## monoclinic Bi3SbSe3Te3 (Cm), +2% equibiaxial strain in (001)
GFN1-xTB (tight binding) results
mean atomic volume: 28 Å³/atom

## rhombohedral KO3Br (R3m), -1% equibiaxial strain in (0001)
CHGNet 0.3.0 (machine-learned potential) results
mean atomic volume: 18 Å³/atom
expt.: unstrained KO3Br (R3m): volume = 16.95 Å³/atom (diffraction)

## trigonal LaF3 (P-3m1), under 12 GPa
LAK results
mean atomic volume: 16 Å³/atom
expt.: LaF3 (P-3c1) at ambient pressure: volume = 13.74 Å³/atom (diffraction)

## tetragonal La3FeAl2O9 (P4/mmm)
PET-OMat-S (machine-learned potential) results
mean atomic volume: 11 Å³/atom

## monoclinic PtPdIr2Si4 (Pm)
PET-OMat-S (machine-learned potential) results
mean atomic volume: 15 Å³/atom

## Zn4Se3Te (Pmm2)
PET-MAD-S 1.6 (machine-learned potential) results
mean atomic volume: 24 Å³/atom

## orthorhombic PbTiO3 (Amm2)
RPBE results
mean atomic volume: 14 Å³/atom
expt.: PbTiO3 (P4mm): volume = 12.66 Å³/atom (90 K, diffraction)

## YSc3Al2N6 (C2), +1% biaxial strain in the (001) plane
MACE-MPA-0 (machine-learned potential) results
mean atomic volume: 11 Å³/atom

## Ga2NAs (Cm), -0.5% biaxial strain in the (001) plane
vdW-DF-cx results
mean atomic volume: 17 Å³/atom

## LuScSi2O7 (C2), -1.6% biaxial strain in the (010) plane
PBE results
mean atomic volume: 12 Å³/atom

## trigonal InAl5N6 (P3m1)
PBE results
mean atomic volume: 12 Å³/atom

## Si7C6Ge (Cm), at 2 GPa
PET-OMAD-S (machine-learned potential) results
mean atomic volume: 12 Å³/atom

## monoclinic Ti2GeSi3 (C2)
PBE results
mean atomic volume: 15 Å³/atom

## MgZn4S5 (I-4)
PBEsol results
mean atomic volume: 20 Å³/atom

## β-cristobalite SiO2 (I-42d), +1.5% equibiaxial strain in (001)
non-SCC DFTB (tight binding) results
mean atomic volume: 14 Å³/atom
expt.: unstrained SiO2 (P3221): volume = 12.57 Å³/atom (diffraction)

## orthorhombic HfSiO4 (Ima2)
MACE-MPA-0+D3(BJ) (machine-learned potential) results
mean atomic volume: 25 Å³/atom
expt.: HfSiO4 (I41/amd): volume = 10.73 Å³/atom (diffraction)

## trigonal HfZrBr3Cl3 (P31m), under 0.5 GPa
LDA results
mean atomic volume: 25 Å³/atom

## rhombohedral TaWMo3Cu (R3m)
LDA results
mean atomic volume: 15 Å³/atom

## trigonal BeZnSeTe (P3m1), +0.75% equibiaxial strain in (0001)
PET-OMat-S (machine-learned potential) results
mean atomic volume: 23 Å³/atom

## tetragonal PbAl2TiO6 (I-42m)
MACE-MPA-0 (machine-learned potential) results
mean atomic volume: 10 Å³/atom

## Pb2Sn8Se5Te5 (Cm), -2.4% biaxial strain in the (001) plane
PBEsol results
mean atomic volume: 28 Å³/atom

## hexagonal GaN (P6_3/mmc)
GFN1-xTB (tight binding) results
mean atomic volume: 11 Å³/atom
expt.: GaN (P63mc): volume = 11.52 Å³/atom (diffraction)

## orthorhombic In5PdSn2 (Pmm2)
LDA results
mean atomic volume: 23 Å³/atom

## tetragonal Pb2SnTiO6 (P4/mmm)
MACE-MPA-0 (machine-learned potential) results
mean atomic volume: 13 Å³/atom